r²SCAN predicts that the (010) surface of Al2O3 [Pnnm] (19.4 Å film) has an electron affinity χ of 4.05 eV. Experimentally, Al2O3 (phase not stated) has an electron affinity of 1.92 eV.
HSE06@PBE predicts that ZB indium monophosphide(110) (d_slab = 6.3 Å) has an electron affinity χ of 4.29 eV. When it is measured, the electron affinity is 4.38 eV (single crystal, (110) face, photoelectric threshold minus gap).
GGA-PBE predicts that ordered Hf₀.₅Zr₀.₅O₂(001) [P2₁/c, no. 14] (d_slab = 5.4 Å) has an electron affinity χ of 3.16 eV.
WC predicts that the (110) surface of zinc-blende GaP [F-43m] (15.4 Å film) has an electron affinity χ of 4.28 eV. Measurements on it find an electron affinity of 3.45 eV (single crystal, (110) face, cleaved surface, approximate preliminary value, photoemission).
RPBE gives ordered LiBiSe₁.₅S₀.₅(100) [Imm2, no. 44] (d_slab = 5.6 Å) an electron affinity χ of 3.70 eV.
PBE+D3(BJ) gives ordered Hg₀.₅Zn₀.₅Te(112̄0) [R3m, no. 160] (d_slab = 4.4 Å) an electron affinity χ of 3.44 eV.
GGA-PBEsol gives ordered Ga₀.₅In₀.₅As₀.₅Sb₀.₅(112̄0) [R3m, no. 160] (d_slab = 4.4 Å) an electron affinity χ of 3.58 eV.
HSE06 predicts that a free-standing 2D crystal of InBi₂SbTe₆ [Pm, no. 6] (layer number N = 1) (remark: doubtful) has an electron affinity χ of 4.85 eV.
HSE06@PBE predicts that the (110) surface of zinc-blende CdS [F-43m] (10.3 Å film) has an electron affinity χ of 4.14 eV. As measured, CdS (P63mc) has an electron affinity of 4.8 eV (single crystal, photoemission).
GGA-PBE predicts that AlIn₂PSb₂(112̄0) [P3m1, no. 156] (d_slab = 8.7 Å) has an electron affinity χ of 3.95 eV.
r2SCAN+D3(BJ) gives a free-standing 2D crystal of ordered Sn₀.₅Ge₀.₅Se₂ [P2/m, no. 10] (2 monolayers) an electron affinity χ of 5.76 eV.
HSE06@PBE gives B1 rubidium fluoride(001) (d_slab = 11.5 Å) an electron affinity χ of 0.69 eV.
GGA-PBE gives NbZrBSi(112̄0) [R3m, no. 160] (d_slab = 3.4 Å) an electron affinity χ of 4.07 eV.
GGA-PBEsol gives NbNO(100) [I4₁md, no. 109] (d_slab = 7.8 Å) an electron affinity χ of 4.96 eV.
rVV10 predicts that a free-standing 2D crystal of plumbous oxide [P4/nmm, no. 129] (2 monolayers) has an electron affinity χ of 2.57 eV.
GGA-PBEsol predicts that the (010) surface of YIn2Cu3O6 [C2/m] (10.1 Å film) has an electron affinity χ of 3.83 eV.
PBE0@PBE gives the (010) surface of Sr2HfO4 [Pbam] (15.5 Å film) an electron affinity χ of 0.91 eV.
r²SCAN gives a (101̄1)-cut slab of tellurium (about 10 Å thick, with selenium in place of the outermost tellurium) an electron affinity χ of 4.81 eV.
RPBE gives rock-salt strontium monosulfide(110) (d_slab = 12.8 Å) an electron affinity χ of 1.83 eV.
GGA-PBEsol predicts that ZnHgMgTe₃(112̄0) [P3m1, no. 156] (d_slab = 4.5 Å) has an electron affinity χ of 3.35 eV.
GGA-PBEsol predicts that alpha-quartz silicon(IV) oxide(0001) (d_slab = 5.5 Å) has an electron affinity χ of 4.74 eV. Experiment gives SiO2 (phase not stated) an electron affinity of 0.9 eV.
rVV10 predicts that a free-standing 2D crystal of BiSnSbSe₄ [R3m, no. 160] (layer number N = 1) (remark: doubtful) has an electron affinity χ of 5.13 eV.
SCAN gives a free-standing 2D crystal of GeBiSbTe₄ (remark: doubtful) an electron affinity χ of 4.22 eV.
PBE+D3(BJ) gives the (0001) surface of InGaO3 [R-3] (19.1 Å film) an electron affinity χ of 4.67 eV.
GGA-PBE predicts that GaInNAs(112̄0) [R3m, no. 160] (d_slab = 5.6 Å) has an electron affinity χ of 4.54 eV.
HSEsol gives wurtzite indium mononitride(101̄0) [P6₃mc, no. 186] (d_slab = 12.3 Å) an electron affinity χ of 4.81 eV. As measured, InN (P63mc) has an electron affinity of 5.8 eV (approximate).
GGA-PBEsol predicts that ordered In₀.₅Ga₀.₂₅Al₀.₂₅P(010) [Cm, no. 8] (d_slab = 4.0 Å) has an electron affinity χ of 3.76 eV.
HSE06 predicts that a free-standing 2D crystal of Bi₃Tl₂Pt₄I₃ [Cm, no. 8] (2 monolayers) (remark: doubtful) has an electron affinity χ of 3.80 eV.
rev-vdW-DF2 predicts that a free-standing 2D crystal of ordered WS₁.₅Se₀.₅ [Pmc2₁, no. 26] (layer number N = 1) (remark: doubtful) has an electron affinity χ of 4.11 eV.
GGA-PBE predicts that the (001) surface of TiO2(B) [C2/m] (18.8 Å film) has an electron affinity χ of 4.41 eV. As measured, TiO2 (phase not stated) has an electron affinity of 3.9 eV.
GGA-PBE predicts that tetragonal zircon bismuth vanadium tetraoxide(110) (d_slab = 7.8 Å) has an electron affinity χ of 5.28 eV.
GGA-PBEsol gives ordered Sn₀.₅Ge₀.₅Te(112̄0) [R3m, no. 160] (d_slab = 8.6 Å) an electron affinity χ of 4.07 eV.